Calculated properties

When KAsCO (R3m) is calculated with DFT (PBEsol), the static dielectric constant is 7.5.
We ran DFT (PBEsol) on NiAs-type MgSe (P6<sub>3</sub>/mmc) and found that its static dielectric constant is 15.3.
When KCaCO<sub>3</sub>F (P-6m2) (-2.4% biaxial strain in the (0001) plane) is calculated with DFT (PBEsol), the static dielectric constant is 7.1.
We ran DFT (PBE) on wurtzite BeTe (P63mc) (-3.6% biaxial strain in the (0001) plane, other dimensions held) and found that its static dielectric constant is 8.3.
When SnPtS<sub>4</sub> (P-3m1) is calculated with PBE+D3(BJ), the static dielectric constant is 16.6.
We ran DFT (PBEsol) on wurtzite MgTe (P63mc) (-3% biaxial strain in the (0001) plane) and found that its static dielectric constant is 7.8. When unstrained MgTe (β, wurtzite, P63mc) is measured, the static permittivity is 6.1.
When Janus SnSSe (P3m1) (at 3 GPa) is calculated with PBE+D3(BJ) (remark: doubtful), the static dielectric constant is 20.5.
When PbSb2O6-type SrSb<sub>2</sub>O<sub>6</sub> (P-31m) is calculated with DFT (PBEsol), the static dielectric constant is 9.2.
We ran PBEsol+D3(BJ) on cubic perovskite KMgF3 (Pm-3m) (+3.6% biaxial strain in the (001) plane) and found that its static dielectric constant is 8.0. Measurements on unstrained KMgF3 (Pm-3m) find a static permittivity of 5.98.
When PbFCl-type YOCl is calculated with DFT (r2SCAN), the static dielectric constant is 16.2.
When GeSiO<sub>4</sub> (F-43m) (on the lattice of ZrSiO4) is calculated with DFT (PBEsol), the static dielectric constant is 5.9.
We ran PBE+D3(BJ) on BeBrCl (Pbam) (-1% uniaxial strain along [001]) and found that its static dielectric constant is 3.8.
When InScO<sub>3</sub> (P6<sub>3</sub>/mmc) is calculated with DFT (PBE), the static dielectric constant is 16.8.
When Mg<sub>2</sub>SiGeO<sub>6</sub> (R3) is calculated with DFT (LDA), the static dielectric constant is 9.6.
We ran DFT (PBEsol) on HfGeO4 (Cmmm) (-2.4% biaxial strain in the (010) plane) and found that its static dielectric constant is 21.2.
We ran DFT (PBE) on Sr<sub>2</sub>TiSnO<sub>6</sub> (I4/m) and found that its static dielectric constant is 35.5.
When CaSeO4 (I41/a) (on the lattice of CaMoO4) is calculated with DFT (PBE), the static dielectric constant is 13.9.
We ran DFT (r2SCAN) on Ga<sub>2</sub>Al<sub>2</sub>GeO<sub>8</sub> (C2/m) and found that its static dielectric constant is 9.3.
When WS<sub>2</sub> (P6<sub>3</sub>/mmc) (+1.2% biaxial strain in the (0001) plane) is calculated with PBE+D3(BJ), the static dielectric constant is 11.8.
We ran DFT (PBEsol) on NaNbO3 (Amm2) and found that its static dielectric constant is 220.5. Measurements on NaNbO3 (perovskite, Pbcm) find a static permittivity of 350.
When LiTaO<sub>3</sub> (Cmcm) is calculated with DFT (PBEsol), the static dielectric constant is 8.4. Experimentally, LiTaO3 (R3c) has a static permittivity of 43 (300 K, at 1 MHz).
When K<sub>4</sub>Ag<sub>2</sub>AsBi (Amm2) is calculated with DFT (PBEsol) (remark: doubtful), the static dielectric constant is 12.8.
When YLuO3 (P3m1) (+1.2% biaxial strain in the (0001) plane) is calculated with DFT (PBE), the static dielectric constant is 22.4.
When cubic diamond (C) (+3% biaxial strain in the (001) plane, other dimensions held) is calculated with DFT (PBEsol), the static dielectric constant is 6.0. Experiment gives unstrained C (Fd-3m) a static permittivity of 5.7 (roughly).
We ran DFT (PBEsol) on α-LiAlO2 (R-3m) and found that its static dielectric constant is 11.2.
We ran DFT (PBEsol) on MgScGaSnN<sub>4</sub> (Pm) (+1.2% biaxial strain in the (100) plane) (remark: doubtful) and found that its static dielectric constant is 12.2.
When WMoS2Se2 (P-6m2) is calculated with PBE+D3(BJ) (remark: doubtful), the static dielectric constant is 13.5.
We ran DFT (PBEsol) on Mg<sub>3</sub>SSe<sub>2</sub> (P3m1) and found that its static dielectric constant is 7.1.
When Mg<sub>2</sub>SnSiO<sub>6</sub> (R3) (+3% biaxial strain in the (0001) plane, other dimensions held) is calculated with DFT (PBE), the static dielectric constant is 13.3.
We ran DFT (PBEsol) on Bi2InGaO6 (P-6m2) and found that its static dielectric constant is 54.5.
We ran DFT (PBE) on CdZnTe<sub>2</sub> (P3m1) (remark: doubtful) and found that its static dielectric constant is 12.3.
When rock-salt BaTe (+1.2% uniaxial strain along [001]) is calculated with DFT (PBE), the static dielectric constant is 13.5.